According to HISS, rhombohedral CuGePS in R3m, no. 160 (+3.38% [1-100]/[11-20] shear strain) (remark: doubtful) has a calculated minimum direct energy gap of 1.088 eV.

According to PBE0, monoclinic InGa3P3Sb in Pm, no. 6 has a calculated minimum direct energy gap of 1.253 eV.

At the vdW-DF-cx level, trigonal LaPtAsO6 in P312, no. 149 shows a calculated minimum direct energy gap of 2.372 eV.

At the hybrid DFT (HSE06) level, trigonal MgZnS2 in P3m1, no. 156 (biaxial ε∥ = +1.2%, (0001) plane) shows a calculated minimum direct energy gap of 3.593 eV.

At the hybrid DFT (HSE06) level, orthorhombic Hg2GeO4 in Fddd, no. 70 shows a calculated minimum direct energy gap of 2.551 eV.

According to DFT (LDA), tetragonal MgO in P42/mnm, no. 136 (under uniaxial strain of -1.5% in the [110] direction, other dimensions fixed) has a calculated minimum direct energy gap of 3.501 eV. Measurements on unstrained MgO (Fm-3m) find a band gap of 7.6 eV.

According to HISS+SOC, tetragonal Cu4TiTe4 in I-42m, no. 121 has a calculated minimum direct energy gap of 1.883 eV.

According to hybrid DFT (HSE06), rhombohedral Ge2S3 in R-3, no. 148 (+2% strain applied along the [0001] axis) has a calculated minimum direct energy gap of 1.130 eV.

According to hybrid DFT (HSE06), hexagonal CdTe has a calculated minimum direct energy gap of 1.553 eV. Experiment gives CdTe (P63mc) a band gap of 1.47 eV (film, UV-Vis absorption).

At the r2SCAN0 level, tetragonal In5Ga2Sb7 in I-4m2, no. 119 shows a calculated minimum direct energy gap of 0.974 eV.

At the hybrid DFT (HSE06) level, CaSc2TiO6 in R3 shows a calculated minimum direct energy gap of 5.244 eV.

According to AM05, hawleyite (CdS) (-0.75% strain applied along the [111] axis) has a calculated minimum direct energy gap of 1.040 eV. Experiment gives unstrained CdS (zincblende, F-43m) a band gap of 2.4 eV (300 K, direct).

According to optPBE-vdW, K4H4TeSSe2 in Cm has a calculated minimum direct energy gap of 2.722 eV.

According to DSH, tetragonal PoAlGaO4 in I-4m2, no. 119 has a calculated minimum direct energy gap of 3.258 eV.

At the DFT (LDA) level, rhombohedral AgCNS in R3m, no. 160 (under uniaxial strain of +1.5% in the [1-100] direction, other dimensions fixed) shows a calculated minimum direct energy gap of 2.402 eV.

At the MN15-L level, Cs2NaTa3O9 in P-3m1 shows a calculated minimum direct energy gap of 2.677 eV.

At the revM06 level, rhombohedral MgZnO2 in R-3m, no. 166 (+1.6% strain applied along the [0001] axis) shows a calculated minimum direct energy gap of 6.243 eV. In experiments on MgZnO2 (alloy, P63mc), the band gap is 4.5 eV (film).

At the HISS level, Zn3STe2 in Cmc21 shows a calculated minimum direct energy gap of 2.969 eV.

At the DFT (r2SCAN) level, AsO2 in C2/c shows a calculated minimum direct energy gap of 2.685 eV.

At the hybrid DFT (HSE06) level, monoclinic Ga6P3SbAs2 in Cm, no. 8 shows a calculated minimum direct energy gap of 0.988 eV.

At the DFT (PBEsol) level, Ca2MgO3 in P-3m1 shows a calculated minimum direct energy gap of 4.374 eV.

According to DFT (LDA), cubic NaAg3ZrSe4 in P-43m, no. 215 has a calculated minimum direct energy gap of 1.410 eV.

At the PBE0 level, cubic RbYRuH6 in F-43m, no. 216 shows a calculated minimum direct energy gap of 4.337 eV.

According to hybrid DFT (HSE06), BaHgSe2 in Amm2 (-1% uniaxial strain along [100]) has a calculated minimum direct energy gap of 2.193 eV. Experimentally, unstrained BaHgSe2 (Pmc21) has a band gap of 1.56 eV (optical diffuse reflectance spectroscopy).

According to BLYP, monoclinic TeSe3O12 in P2, no. 3 (+3% [001]/[010] shear strain) has a calculated minimum direct energy gap of 1.143 eV.

At the DFT (r2SCAN) level, monoclinic Sc2AlN3 in C2/m, no. 12 (+2.25% [010]/[100] shear strain) shows a calculated minimum direct energy gap of 1.711 eV.

According to DFT (LDA), rhombohedral Na2InBiCl6 in R3, no. 146 has a calculated minimum direct energy gap of 3.013 eV.

According to r2SCAN+rVV10, monoclinic Pb2ZnO2I2 in C2/m, no. 12 (cell parameters taken from Pb2CdO2I2) has a calculated minimum direct energy gap of 2.794 eV.

At the HISS level, hexagonal KBrCl2 in P63/mmc, no. 194 (cell parameters taken from RbBrCl2) shows a calculated minimum direct energy gap of 4.393 eV.

At the hybrid DFT (HSE06) level, tetragonal LiNa2CuO2 in I4/mmm, no. 139 shows a calculated minimum direct energy gap of 3.526 eV.

According to DFT (PBEsol), tetragonal NaCl2 in I4/mmm, no. 139 has a calculated minimum direct energy gap of 2.652 eV.

According to DD-RSH-CAM, cubic HgRh2O4 in Fd-3m, no. 227 has a calculated minimum direct energy gap of 2.889 eV.